Calculated properties

At the SevenNet-0 (machine-learned potential) level, rhombohedral titanium chromium carbide (Ti3CrC4) in R-3m, #166 shows a mean atomic volume of 9.7 Å^3/atom.
Measurements on unstrained TiFe2Al (phase not stated) find a saturation moment per atom of 0.0275 μB (4.2 K). According to HSE06, tetragonal Ti-Fe-Al compound TiFe2Al in P4/mmm, #123 (ε_biax = -0.75% in the (100) plane) has a magnetic moment of 0.01 Bohr magnetons per atom.
According to PET-OMat-S (machine-learned potential), orthorhombic ordered ZnS0.25Se0.75 in Amm2, #38 has an E_f of -0.73 eV per atom.
According to LDA, hexagonal GeHf3Si2Zr3 in P-62m, #189 has a mean atomic volume of 18.6 Å^3/atom.
At the PBEsol level, monoclinic molybdenum tungsten manganese silicide (Mo2WMn6Si3) in C2/m, #12 shows an E_f of -0.31 eV per atom.
According to rev-vdW-DF2, hexagonal tungsten tantalum sulfide (WTa3S8) in P-6m2, #187 (in the unit cell of WTa3Se8) has a density of states within about 0.4 eV of the Fermi energy of 0.513 states/eV per atom.
At the MACE-MPA-0 (machine-learned potential) level, CaMg2NiSe4 in Fmmm shows an incompressibility of 59 GPa.
At the PBEsol level, tetragonal rubidium chloride (RbCl2) in I4/mmm, #139 (+3% biaxial (110) strain at constant perpendicular cell length) shows a computed E_gap of 2.71 eV.
According to LDA, monoclinic strontium calcium zirconium oxide (Sr2CaZr3O9) in Pm, #6 (remark: doubtful) has a hole effective mass mh* harmonically averaged over directions of 2.801 m_e.
At the MGGAC level, trigonal Zr-Ta-Sn compound Zr3TaSn2 in P-3m1, #164 shows a density of states within about 0.2 eV of the Fermi energy of 0.574 states/eV per atom.
In the lab, As2Cu3O8 (P21/c) shows a volume of 11.89 Å³/atom (diffraction). According to PBEsol, triclinic As2Cu3O8 in P-1, #2 (remark: not the ground state) has a mean atomic volume of 11.9 Å^3/atom.
At the PBEsol level, Co4Cu3Ni in Immm shows an E_f of 0.11 eV per atom.
According to PBEsol, trigonal La-Pt-Au compound La6Pt2Au in P-31m, #162 has an E_f of -0.54 eV per atom.
At the AM05 level, triclinic AlAsSSe3 in P1, #1 (under uniaxial strain of +0.8% in the [010] direction) shows a computed E_gap of 1.04 eV.
According to v2-sregTM, monoclinic hafnium vanadium carbide (HfV2C2) in C2/m, #12 (chemically ordered, Immm) has a computed E_gap of 0.00 eV.
At the SevenNet-0 (machine-learned potential) level, triclinic Bi4CaCs4Mg2Sr in P1, #1 (remark: doubtful: it relaxed to a cell whose proportions differ from the given one's by over 8%) shows an incompressibility of 15 GPa.